First-principles data

CdCl2-type NiCl2 (R-3m, No. 166) was studied in PBEsol, where its largest spin moment on one atom equals 1.456 μB. In experiments on it, the ordered moment is 2.11 μB (for Ni). Within PBEsol, Mo3Ru6Ni (P3m1) (+1.5% uniaxial strain along [1-100], other dimensions held) is found to have a mean distance to the nearest neighbour of 2.621 Å, a shortest distance from Ru to its first shell of neighbours of 2.543 Å and a longest distance from Ru to its first shell of neighbours of 2.744 Å. Within PBE, rhombohedral GeSi4 (R3m, No. 160) (ε_[0001] = -1%, uniaxial) is found to have a volume of 20.9 Å³/atom. Within PBEsol, tetragonal WO3 (P4/nmm, No. 129) (+3% strain along [110], no Poisson relaxation) is found to have a mean distance to the nearest neighbour of 1.853 Å, a shortest distance from W to its first shell of neighbours of 1.779 Å and a longest distance from W to its first shell of neighbours of 2.134 Å. hcp Pt was studied in PET-MAD-S 1.6 (machine-learned potential) (remark: without LO-TO splitting), where its highest zone-center phonon frequency equals 164 cm-1. Within LDA, cubic Sn5Ge3 (tin germanide) (P-43m, No. 215) is found to have a formation energy of 0.05 eV/atom. Within r2SCAN, InGa2PAs2 (P3m1) is found to have an elastic constant C33 of 148.6 GPa, an elastic constant C44 of 35.83 GPa, a Poisson's ratio (Hill average) of 0.253, a Vickers hardness (empirical estimate) of 6.188 GPa, a longitudinal speed of sound in a polycrystal of 4.945 km/s and a transverse speed of sound in a polycrystal of 2.842 km/s. Within RPBE, a sheet of MoS2 (+2.4% biaxial strain in its plane) is found to have a lowest optical phonon at the zone centre (negative if imaginary) of 260.7 cm⁻¹. Within PBEsol, Pb2HfTiO6 (Pmm2) is found to have a lattice constant a of 4.015 Å, a lattice constant b of 7.935 Å, a lattice constant c of 4.179 Å, a density of 9.189 g/cm³, a mean distance to the nearest neighbour of 2.041 Å and a shortest distance from Pb to its first shell of neighbours of 2.489 Å. monoclinic Ni3IrGe2Si2 (Pm, No. 6) was studied in PET-OMat-S (machine-learned potential), where its shear modulus (Hill average) equals 63.18 GPa and its Young's modulus (Hill average) equals 167.2 GPa. anatase TiO2 (I4_1/amd, No. 141) was studied in SevenNet-l3i5 (machine-learned potential), where its energy relative to the P3121 structure equals -39.71 meV/atom. tetragonal Fe-Co-Pd compound Fe5Co2Pd3 (P4/mmm, No. 123) was studied in EAM (force field), where its elastic constant C44 equals 94.73 GPa. Within PBEsol, rhombohedral TaCu3Te3Se (R3m, No. 160) (biaxial ε_∥ = -2.4%, (10-10) plane) is found to have a calculated smallest direct gap of 1.361 eV. tetragonal TiZrCaSrO6 (I-4, No. 82) (ε_[100] = +2%, uniaxial) was studied in PET-MAD-S 1.6+D3(BJ) (machine-learned potential), where its energy relative to the unstrained cell equals 3.299 meV/atom and its uniaxial stress, positive in tension equals 4.244 GPa. AuNiSn2 (P-6m2) (-3.6% biaxial strain in the (0001) plane, other dimensions held) was studied in AM05, where its density of states within about 0.2 eV of the Fermi level equals 0.337 states/eV per atom, its energy relative to the unstrained cell equals 43.06 meV/atom and its mean in-plane stress, positive in tension equals -10.93 GPa. LiCl (I4/mmm) was studied in LDA, where its volume equals 18.6 Å³/atom. Experimentally, LiCl (Fm-3m) has a volume of 17.00 Å³/atom (diffraction). Within LDA, tetragonal ScInN2 (scandium indium nitride) (P4/mmm, No. 123) (ε_[110] = +1.2%, uniaxial) (remark: without LO-TO splitting) is found to have a highest zone-center phonon frequency of 530 cm-1. Within PW91, rhombohedral BiAlO3 (bismuth aluminum oxide) (R3m, No. 160) is found to have a calculated smallest direct gap of 2.951 eV. monoclinic W2Nb2As3P5 (Cm, No. 8) (ε_[010] = -2%, uniaxial) was studied in PBEsol, where its volume equals 15.7 Å³/atom. Within AM05, rhombohedral MgSiN2 (R3m, No. 160) (biaxial ε_∥ = -1.5%, (0001) plane) (remark: doubtful) is found to have a hole mass (harmonic mean over directions) of 0.850 m_e. Within optB88-vdW, hexagonal WMoTe4 (tungsten molybdenum telluride) (P-6m2, No. 187) (ε_biax = +1.5% in the (0001) plane, all other strains zero) is found to have a lowest optical phonon at the zone centre (negative if imaginary) of 18.41 cm⁻¹. orthorhombic W3SnS8 (tungsten tin sulfide) (Imm2, No. 44) was studied in rev-vdW-DF2, where its density of states within about 0.4 eV of the Fermi level equals 0.195 states/eV per atom. tetragonal HfWO4 (hafnium tungsten oxide) (P4/mmm, No. 123) was studied in BLYP, where its density of states within about 0.2 eV of the Fermi level equals 0.874 states/eV per atom, its shear modulus (Hill average) equals 107.3 GPa, its Young's modulus (Hill average) equals 281.5 GPa, its Poisson's ratio (Hill average) equals 0.311, its longitudinal speed of sound in a polycrystal equals 6.020 km/s and its transverse speed of sound in a polycrystal equals 3.150 km/s. Within PBE, PbSiC2 (P63mc) (on the lattice of SnSiC2) is found to have a calculated band gap of 1.04 eV. L12 Pd3Fe (Pm-3m) was studied in SCAN, where its density of states within about 0.2 eV of the Fermi level equals 0.610 states/eV per atom, its mean Fermi velocity equals 3.951 10⁵ m/s, its spin polarisation near the Fermi level equals -50.94 % and its largest spin moment on one atom equals 3.525 μB. Experimentally, Pd3Fe (Pm-3m) has an ordered moment of 2.86 μB (for Fe, ordered alloy, neutron diffraction). Within PBE, orthorhombic Sr2TiHfO6 (strontium titanium hafnium oxide) (Amm2, No. 38) (biaxial ε_∥ = +2%, (001) plane) is found to have an energy relative to the unstrained cell of 9.405 meV/atom and a mean in-plane stress, positive in tension of 5.659 GPa. trigonal AsSbCl3I3 (P3, No. 143) was studied in PBE+D3(BJ), where its bulk modulus equals 7 GPa. K4PtPd (R-3m) was studied in PBEsol, where its volume equals 36.1 Å³/atom. Within LDA, 1T-TiS2 (biaxial ε_∥ = -1%, (0001) plane) is found to have an energy relative to the unstrained cell of 1.924 meV/atom and a mean in-plane stress, positive in tension of -1.740 GPa. Within PW91, tetragonal Ni-Cu-Al compound NiCuAl2 (P4/mmm, No. 123) (ε_biax = +3.6% in the (001) plane, all other strains zero) (remark: without LO-TO splitting) is found to have a highest zone-center phonon frequency of 324 cm-1. Within PBE, WSSe (P-6m2) is found to have a calculated smallest direct gap of 1.524 eV. Experimentally, WSSe (alloy, P63/mmc) has an optical gap of 1.77 eV (1 layer, micro-photoluminescence peak). TiCu (Pmma) was studied in MACE-MPA-0 (machine-learned potential), where its volume equals 14.4 Å³/atom. When TiCu (P4/mmm) is measured, the volume is 14.08 Å³/atom (diffraction).